Li$_2$GeO$_3$ (Cmc2$_1$, #36)
functional: LAK
calculated smallest valence-to-conduction band gap at the same k-point: 4.760 eV
expt.: optical gap 6.0 eV

Au3Cu, (111) film, about 9 Å thick, with Hg for the outermost Au
functional: optB86b-vdW
work function Φ: 4.6 eV

Ir2PtPdSi4 (Pm), neutral Pt vacancy, 32-atom cell
functional: MS2
density of states within about 0.4 eV of the Fermi energy: 0.162 states/eV per atom

AlIn$_3$NSb$_3$ (R3m, #160), substitutional C impurity at the N site (C$_\text{N}$), under +1.2% of biaxial strain in the (0001) plane (on the ordered crystal's own axes), 1 in 4
functional: PBE+D3(BJ)
remark: doubtful: it includes the strain energy of another functional's geometry
substitution energy: 1.7 eV

Al2NP (P3m1)
functional: PET-OMat-S (machine-learned potential)
lowest optical phonon frequency at Γ (imaginary shown as negative): 149.1 cm⁻¹

ScGaB2N4 (C2)
functional: HSE06
calculated bandgap energy: 3.5 eV

cubic Laves phase HfZn$_2$, neutral Zn vacancy (V$_\text{Zn}$), 24-atom cell
functional: r2SCAN
density of states within about 0.4 eV of the Fermi energy: 0.896 states/eV per atom

CdZnO$_2$ (P3m1, #156), substitutional N impurity at the O site (N$_\text{O}$) (next to 1 Cd and 3 Zn), 5.56% N
functional: PBE
remark: doubtful
M$_{tot}$ per cell: 1.007 Bohr magnetons
highest spin moment of any atom: 0.408 Bohr magnetons